First-principles data

- Ga2In2N3As [Pm, no. 6]: DFT-PBEsol E_f 0.0 eV per atom
- WNbSSe3 [P3m1, no. 156]: r²SCAN+rVV10 N(E) within ~0.2 eV of EF 0.503 states/eV per atom
- WMoGe4 [Cmmm, no. 65]: DFT-r2SCAN largest Mo–ligand distance in the first coordination shell 2.765 Å
- Ti2Ge2O7 [C2/m, no. 12]: DFT-r2SCAN (remark: doubtful: it relaxed to a cell whose proportions differ from the given one's by over 8%) cell volume per atom 12 Å^3/atom
- Sr2Sc2O5 [C2/m]: DFT-PBEsol total (electronic + ionic) dielectric constant 14
- HfBi2CaO6 [R3, no. 146], (0001)-plane biaxial strain: -3.6%: DFT-PBEsol (remark: without LO-TO splitting) top zone-centre optical mode 666 1/cm
- ZrHfS2Se2 [C2/m, no. 12]: DFT-HSE06 (remark: doubtful: it includes the strain energy of another functional's geometry) E_f -1.6 eV per atom
- Pt7Te [Fm-3m, no. 225]: PET-MAD-S 1.6 (machine-learned potential) vL (polycrystal) 3.540 km s⁻¹, S-wave velocity of the polycrystalline material 1.191 km s⁻¹, Debye temperature ΘD from the average sound velocity 159.8 K
- MoTa4VC6 [P-3m1, no. 164]: DFT-PBEsol N(E) within ~0.4 eV of EF 0.423 states/eV per atom, Hill shear modulus 218.8 GPa, aggregate Young's modulus Y (VRH) 540.0 GPa, C11 617.6 GPa, C12 173.8 GPa, C13 226.6 GPa
- SnIn2ZnP4 [I-42m, no. 121]: DFT-HSE06 E_f -0.3 eV per atom
- wurtzite zinc monosulfide, -4.5% strain along [1-100], no Poisson relaxation: M05-2X calculated smallest direct gap 5.885 eV [experiment: unstrained ZnS (2H, P63mc): band gap = 3.91 eV (2 K, gap at Gamma)]
- Ni9PtMn2 [P-3m1, no. 164]: AM05 (remark: doubtful: it includes the strain energy of another functional's geometry) E_f -0.1 eV per atom
- AlSb (aluminium antimonide) [F-43m, no. 216], (110)-plane biaxial strain: +1.6%: WC cell volume per atom 30 Å^3/atom [experiment: unstrained AlSb (F-43m): volume = 28.86 Å³/atom (diffraction)]
- Sc2TmO4I [P4/mmm, no. 123]: HSEsol (remark: doubtful: the run may have ended in a false, metastable or unconverged electronic or spin state) calculated bandgap 0.0 eV
- CdBeSe2 [Cm, no. 8]: PET-OMat-S (machine-learned potential) Hill shear modulus 27.11 GPa, aggregate Young's modulus Y (VRH) 70.01 GPa, νH 0.291, vL (polycrystal) 4.256 km s⁻¹, S-wave velocity of the polycrystalline material 2.310 km s⁻¹, Debye temperature ΘD from the average sound velocity 270.5 K
- Cu3Au-type Ir3Ti: DFT-r2SCAN C44 246.4 GPa, νH 0.257, vL (polycrystal) 5.612 km s⁻¹, S-wave velocity of the polycrystalline material 3.211 km s⁻¹, Debye temperature ΘD from the average sound velocity 437.1 K
- Zn2Be2TeSe3 [Pm, no. 6], (100)-plane biaxial strain: +2%: DFT-r2SCAN cell volume per atom 22 Å^3/atom
- CsRb2ReO4 [I-4]: DFT-HSE06 (remark: doubtful: two programs disagree under PBEsol) length of lattice vector c 8.534 Å
- GaInSrSe4 [I222, no. 23]: PBEsol+SOC (remark: doubtful: it includes the strain energy of another functional's geometry) E_f -1.0 eV per atom
- Bi2Ba2S5 [C2/m, no. 12]: DFT-r2SCAN harmonic average of the effective mass of holes over crystal directions 0.366 m_e
- SnPt6Sb [Fm-3m, no. 225]: RPA@r²SCAN E_f -0.3 eV per atom
- KRbNaBiF6 [F-43m], on the lattice of KRbNaInF6: N12-SX calculated smallest direct gap 6.692 eV
- BaSiN2 [I-42d]: TPSS calculated smallest direct gap 2.507 eV [experiment: BaSiN2 (Cmce): optical gap = 4.1 eV (roughly, at an unstated temperature)]
- Mg2SeTe [P4/mmm, no. 123]: vdW-DF2 E_f -1.0 eV per atom
- chalcopyrite magnesium silicon arsenide, (100)-plane biaxial strain: +0.8%: DFT-r2SCAN softest optical mode frequency at q = 0 (negative if unstable) 86.25 1/cm, isotropic average of the lattice thermal conductivity tensor at room temperature 21.73 W m⁻¹ K⁻¹, basal-plane (⊥ c) lattice thermal conductivity at room temperature 21.53 W m⁻¹ K⁻¹, lattice thermal conductivity in the c direction at room temperature 22.15 W m⁻¹ K⁻¹, direction-averaged lattice contribution to the thermal conductivity at room temperature with every element isotopically pure 21.99 W m⁻¹ K⁻¹
- TlSe-type InKS2: DFT-PBEsol (remark: without LO-TO splitting) top zone-centre optical mode 334 1/cm
- Co2VTiSb2 [P-4m2, no. 115]: r²SCAN+rVV10 E_f -0.4 eV per atom
- PtSb2 [Fm-3m]: SCAN (remark: doubtful) average band velocity magnitude at EF 6.813 10⁵ m/s
- Mg2SiO4 [Fd-3m], +1% biaxial strain in the (110) plane: SevenNet-l3i5 (machine-learned potential) cell volume per atom 10 Å^3/atom [experiment: unstrained Mg2SiO4 (Fd-3m): volume = 9.36 Å³/atom (diffraction)]
- scheelite-type lanthanum orthoarsenate: HSE06+BSE (remark: doubtful) binding energy Eb of the lowest-energy direct exciton 0.896 eV, first bright exciton energy EX 5.581 eV, refractive index at 589 nm including excitonic effects 1.886
- Cd3ZnSSe2Te [Cm, no. 8]: DFT-r2SCAN softest optical mode frequency at q = 0 (negative if unstable) 32.53 1/cm
- RbCsN3I [P42_12, no. 90]: DFT-PBEsol bulk modulus K 15 GPa